According to MACE-MPA-0 (machine-learned potential), TaNi6As (space group P4/mmm) has an enthalpy of formation of -0.24 eV atom⁻¹.

According to DFT-PBEsol, TaPtNi2Al4 (space group R3m, #160) has an enthalpy of formation of -0.52 eV atom⁻¹.

At the SevenNet-0 (machine-learned potential) level, VCrB2 (space group P-1, #2) shows an enthalpy of formation of -0.75 eV atom⁻¹.

According to AM05, Pd2PtZn2O8 (space group C2/m, #12) (remark: doubtful: it includes the strain energy of another functional's geometry) has an enthalpy of formation of -0.69 eV atom⁻¹.

According to DFT-PBEsol, Zn7S5SeTe (space group R3m, #160) has an enthalpy of formation of -0.46 eV atom⁻¹.

At the r2SCAN+SOC level, Ga4AlBAs4Sb2 (space group Cm) (remark: doubtful: it includes the strain energy of another functional's geometry) shows an enthalpy of formation of -0.26 eV atom⁻¹.

At the MACE-MPA-0 (machine-learned potential) level, TiTe5 (space group Cmmm, #65) shows an enthalpy of formation of -0.26 eV atom⁻¹.

At the DFT-r2SCAN level, AgLiCdSiS4 (space group I-4) shows an enthalpy of formation of -0.86 eV atom⁻¹.

At the DFT-PBEsol level, Ca3TiN3 (space group Cmcm, #63) shows an enthalpy of formation of -1.16 eV atom⁻¹.

According to RPA@r2SCAN, MoCu3 (space group Fm-3m, #225) has an enthalpy of formation of 0.35 eV atom⁻¹.

According to DFT-HSE06, IrCu4Al5 (space group C2/m, #12) has an enthalpy of formation of -0.39 eV atom⁻¹.

At the optB88-vdW level, Pb4Sn2STe5 (space group P3m1, #156) (remark: doubtful: it includes the strain energy of another functional's geometry) shows an enthalpy of formation of -0.41 eV atom⁻¹.

At the DFT-HSE06 level, Na2InGaSe4 (space group Amm2) shows an enthalpy of formation of -0.92 eV atom⁻¹.

According to DFT-PBEsol, Hf6CuTe2 (space group P-62m) has an enthalpy of formation of -0.42 eV atom⁻¹.

According to SCAN+rVV10, In3S4 (space group R-3m) has an enthalpy of formation of -0.71 eV atom⁻¹.

At the MACE-MPA-0 (machine-learned potential) level, V4AuAlB2 (space group P-6m2, #187) shows an enthalpy of formation of -0.23 eV atom⁻¹.

According to MS1, FeAlPb (space group I4mm, #107) has an enthalpy of formation of 0.26 eV atom⁻¹.

At the optPBE-vdW level, FeCdSi5 (space group Ama2) shows an enthalpy of formation of 0.26 eV atom⁻¹.

According to DFT-r2SCAN, Ti3Ni3PtSb4 (space group Cm) has an enthalpy of formation of -0.69 eV atom⁻¹.

At the DFT-HSE06 level, Co2NbGe2 (space group I4/mmm, #139) shows an enthalpy of formation of 0.00 eV atom⁻¹.

At the MS2 level, Mg6SnO8 (space group Fm-3m) (remark: doubtful: it includes the strain energy of another functional's geometry) shows an enthalpy of formation of -2.53 eV atom⁻¹.

According to TM, tungsten dioxide (WO2) (space group R3m, #160) (remark: doubtful: it includes the strain energy of another functional's geometry) has an enthalpy of formation of -1.92 eV atom⁻¹. Measurements on WO2 (P21/c) find a formation enthalpy of -589.6 kJ/mol (298 K, Kubaschewski thermochemical tables).

At the rMS-RPBEl level, Zr2TiS2Se4 (space group P3m1) (remark: doubtful: it includes the strain energy of another functional's geometry) shows an enthalpy of formation of -1.28 eV atom⁻¹.

At the AM05 level, TaV5C4 (space group P4/m, #83) (remark: doubtful: it includes the strain energy of another functional's geometry) shows an enthalpy of formation of -0.33 eV atom⁻¹.

According to TM, Li2AlGaSSe3 (space group P1) (remark: doubtful: it includes the strain energy of another functional's geometry) has an enthalpy of formation of -1.05 eV atom⁻¹.

According to PET-OMAD-S (machine-learned potential), HgCdZnSe3 (space group Imm2, #44) has an enthalpy of formation of -0.47 eV atom⁻¹.

At the AM05 level, Hf7Te (space group Fm-3m, #225) (remark: doubtful: it includes the strain energy of another functional's geometry) shows an enthalpy of formation of -0.11 eV atom⁻¹.

At the DFT-r2SCAN level, Pt2NiZn (space group I4/mmm, #139) (ferromagnetic configuration) shows an enthalpy of formation of -0.37 eV atom⁻¹.

According to DFT-r2SCAN, Ge5Si5C4 (space group R3m) has an enthalpy of formation of 0.49 eV atom⁻¹.

At the DFT-r2SCAN level, Sc2Cu2Al (space group P4/mbm, #127) shows an enthalpy of formation of -0.39 eV atom⁻¹.

According to DFT-PBEsol, LaNi (space group P63/mmc) has an enthalpy of formation of -0.24 eV atom⁻¹. In experiments on LaNi (CrB type, Cmcm), the formation enthalpy is -49.6 kJ/mol.

According to DFT-PBEsol, VNiGa (space group P63/mmc, #194) has an enthalpy of formation of -0.32 eV atom⁻¹.